| Formula | Space group | Case | Method | Result | observed |
|---|---|---|---|---|---|
| B₂O₇SrY₂ | R32, no. 155 | - | GGA-PBEsol | formation energy from the elements -3.01 eV atom⁻¹ | - |
| Co₃Si₂ | P6̄m2, no. 187 | - | GGA-PBEsol | formation energy from the elements -0.38 eV atom⁻¹ | - |
| C₂Ge₃Si₄Sn | Imm2, no. 44 | - | GGA-PBE | density 4.416 g cm⁻³; average nearest-neighbor distance 2.109 Å; lattice parameter along the a axis 3.552 Å; unit-cell parameter b 18.68 Å; unit-cell edge length c 5.361 Å; mean Ge–neighbor distance (4 nearest neighbors) 2.430 Å | - |
| wurtzite InSb | - | (112̄0)-oriented surface, 9.2 Å film | GGA-PBE | ionization potential 4.75 eV | InSb (F-43m): ionisation energy 4.77 eV (photothreshold) |
| MgN₂Sn | R3m, no. 160 | (112̄0)-oriented surface, 5.1 Å film | GGA-PBEsol | calculated minimum direct band gap 0.277 eV | bulk MgN2Sn (alloy, Fm-3m): band gap 2.3 eV |
| ordered Si₁.₅Ge₀.₅C | C2, no. 5 | - | GGA-PBE | electronic DOS in a window of about ±0.4 eV centered on the Fermi energy 0.198 states/eV per atom | - |
| Mo₂W | I4/mmm, no. 139 | - | optB88-vdW | calculated VBM–CBM gap 0.00 eV | - |
| 2H beta-GaSe | - | - | r2SCAN+D3(BJ) | direction-averaged hole mass m_h (harmonic mean) 0.315 m0 | hole mass 0.2 m_e (hexagonal, along c) |